Calculated properties

[r²SCAN] barium strontium hafnium oxide (BaSrHf2O6) (P4/mmm, tetragonal): atomic volume = 14.1 Å³ per atom
[MACE-MPA-0 (machine-learned potential)] platinum dibismuthide (PtBi2) (I4/mmm, tetragonal): atomic volume = 25.8 Å³ per atom; vs lab value: PtBi2 (Pa-3): volume 25.09 Å³/atom (diffraction)
[SevenNet-0 (machine-learned potential)] pyrochlore O7Sn2Ta2: atomic volume = 14.1 Å³ per atom; vs lab value: volume 13.04 Å³/atom (diffraction)
[PET-OMat-S (machine-learned potential)] cobalt iridium carbide (Co2Ir2C) (P4/mmm, tetragonal): atomic volume = 11.8 Å³ per atom